compound  symmetry  system  observed  method  remark  result
SrSnF6  P312  shear strain of +1.8% between the [11-20] and [1-100] directions  -  GGA-PBEsol  without LO-TO splitting  top zone-centre optical mode 570 cm⁻¹
Ba5Ta4O15  P-3m1  +1.6% uniaxial strain along [1-100], other dimensions held  -  HSE06  -  lowest zone-centre optic mode frequency (negative when imaginary) 51.18 cm⁻¹
zircon-type titanium orthosilicate  -  -  -  DD-PBE0  -  theoretical VBM–CBM gap 4.35 eV
K2SrTa2O7  I4/mmm  at 12 GPa  K2SrTa2O7 (I4/mmm) at ambient pressure: volume = 14.42 Å³/atom (diffraction)  r²SCAN  -  average volume per atom 13.2 A^3/atom
β-cobalt pyroarsenate  C2/m  -  -  PBEsol+U+SOC  -  conduction-band effective mass 0.34 mₑ
Sr3LaY3O9  R3  -  -  MACE-MPA-0+D3(BJ) (machine-learned potential)  -  bulk modulus 107 GPa
TiAuIn2  P4/mmm  -  -  GGA-PBEsol  -  θD from the mean sound velocity 264.0 K
silicon carbide (SiC)  P3m1  ε_[11-20] = +3%, uniaxial  -  PET-OMAD-S (machine-learned potential)  -  lowest zone-centre optic mode frequency (negative when imaginary) 158.3 cm⁻¹